First-principles data

r²SCAN+rVV10 predicts that cubic Tl3SbS4 (space group I-43m) has a density of 6.36 g cm⁻³, an E_hull (compound itself excluded from the hull) of 27 meV/atom and an energy of cohesion of 3.13 eV/atom. In experiments on Tl3SbS4 (P1), the density is 6.45 g/cm³ (X-ray density, X-ray diffraction).

r²SCAN+rVV10 predicts that triclinic Ta5Si3As (space group P-1) has a heat of formation of -0.50 eV/atom.

VASP (PBEsol) predicts that the rhodium Σ5(310) tilt boundary with yttrium as a segregated impurity has a solute segregation energy ΔE_seg of -2.42 eV per solute, a weakest-bound solute segregation energy of -2.42 eV and an excess free volume per unit boundary area of 1.19 angstrom.

VASP (PBEsol) predicts that AlAs with 5×10¹⁶ cm⁻³ Be at −0.3% strain (remark: the next with an even envelope) has a next-level splitting of 11.0 meV.

r2SCAN predicts that the (211) surface of tetragonal Hf2Ni intermetallic (space group I4/mcm) (no spin) has a surface energy σ of 2.02 J m-2.

PBEsol gives orthorhombic LiLaSn intermetallic (space group Pnma) a density of 5.72 g cm⁻³ and a density of states at the Fermi level of 0.29 per eV per atom.

r2SCAN gives hexagonal Ca5Sb3F (space group P63/mcm) an average volume per atom of 26.4 Å³/atom.

RPBE predicts that the (0001) surface of hexagonal Pt2InSn2 intermetallic (space group P63mc) has an energy of adsorption of CH3 (GGA-RPBE) of 0.69 eV, a DFT-RPBE adsorption energy E_ads of C of 4.49 eV and an E_ads(C) − E_ads(CH3) (RPBE) of 3.80 eV.

r²SCAN+rVV10 predicts that Tl2SiSe3 (space group P-1) has a density of 6.53 g cm⁻³, an E_hull (compound itself excluded from the hull) of -7 meV/atom and an energy of cohesion of 3.49 eV/atom. Experimentally, it has a density of 6.49 g/cm³ (triclinic, X-ray density).

PBE predicts that hexagonal BaLa4Y5 intermetallic (space group P-6m2) has a density of 5.24 g cm⁻³, an E_hull (compound itself excluded from the hull) of 45 meV/atom, an energy of cohesion of 3.94 eV/atom and a density of states at the Fermi level of 1.52 per eV per atom.

r²SCAN+rVV10 gives tetragonal lead iodide (space group P4/nmm) an average volume per atom of 38.4 Å³/atom. Experiment gives PbI2 (R-3m) a volume of 41.84 Å³/atom (diffraction).

r2SCAN gives ThP (space group Fm-3m) a magnetization M of 0.00 Bohr magnetons per atom.

r2SCAN predicts that rhombohedral lutetium scandium nitride LuSc3N4 (space group R-3m) has a magnetization M of 0.00 Bohr magnetons per atom.

r²SCAN+rVV10 gives Ac2RuGa (space group Amm2) a heat of formation of -0.34 eV/atom.

r2SCAN gives the (11-21) hexagonal dinickel silicide surface (space group P-62m) a CH4 adsorption energy ΔE_ads in the molecular state from r2SCAN of -0.07 eV.

r²SCAN+rVV10 predicts that MgIn2S4 (space group Fd-3m) has a density of 4.07 g cm⁻³, an E_hull (compound itself excluded from the hull) of -18 meV/atom and an energy of cohesion of 3.83 eV/atom. Measurements on it find a density of 4.132 g/cm³ (spinel, X-ray density).

r2SCAN gives tetragonal lithium calcium silicate (space group I-42m) a density of 2.97 g cm⁻³, an E_hull (compound itself excluded from the hull) of -19 meV/atom and an energy of cohesion of 5.57 eV/atom.

r2SCAN gives tetragonal strontium titanate a density of 5.11 g cm⁻³, an E_hull (compound itself excluded from the hull) of -47 meV/atom and an energy of cohesion of 6.45 eV/atom. When SrTiO3 (tausonite, cubic perovskite, Pm-3m) is measured, the density is 5.12 g/cm³.

LDA predicts that tetragonal praseodymium iron aluminum silicide Pr2FeAl4Si2 (space group I4/mmm) (remark: 4f moments left out) has a magnetization M of 0.00 Bohr magnetons per atom.

r²SCAN+rVV10 gives orthorhombic barium thorium sulfide BaThS3 (space group Pnma) an average volume per atom of 29.6 Å³/atom.

PBE predicts that the (001) surface of tetragonal Ba2Ir3PtSn4 intermetallic (space group P4mm) has a surface energy σ of 0.78 J m-2.

r²SCAN+rVV10 predicts that orthorhombic barium mercury cadmium sulfide BaHg2CdS4 (space group I222) has a theoretical lowest direct bandgap of 2.03 eV.

r2SCAN predicts that tetragonal barium rhodium silicide BaRh2Si2 (space group I4/mmm) has a magnetization M of 0.00 Bohr magnetons per atom.

VASP (RPBE) predicts that Pd3Pt/Ir(111), 25 °C, 1 Pa has a minimum energy change for swapping with a second-layer atom of 0.57 eV, an activation energy for O + H of 1.05 eV, an energy barrier for the OH + H reaction of 0.77 eV and a log10 t_clean (t_clean in seconds) of 4.24.

r²SCAN+U ΔSCF, scaled to measurement gives orthorhombic rubidium tetrafluoroborate (space group Pnma) a predicted lowest 4f → 5d excitation energy of Eu²⁺ of 3.80 eV.

HSE06 predicts that Rb5TeCl3 (space group R3m) has a theoretical band gap of 2.41 eV.

r2SCAN gives the (001) surface of tetragonal Hf3Ru2Au4 intermetallic (space group I4/mmm) a surface energy σ of 1.12 J m-2.

r²SCAN+rVV10 predicts that tetragonal Ca2Pd2Cd intermetallic (space group P4/mbm) (no spin) has a heat of formation of -0.61 eV/atom.

r2SCAN predicts that monoclinic actinium iridium boride AcIr3B2 (space group C2/m) has a magnetization M of 0.00 Bohr magnetons per atom.

HSE (32% exact exchange) gives Al28Ga19In1N48 doped with tin and strained to +2% a mixing energy with respect to the strain-free binaries of 28 meV per cation.

HSE06 gives orthorhombic potassium metavanadate (space group Pbcm) a theoretical band gap of 4.66 eV. Measurements on it find a band gap of 3.1 eV (powder, 295 K, diffuse reflectance).

r2SCAN gives marcasite-type osmium diphosphide a bulk modulus of 223 GPa.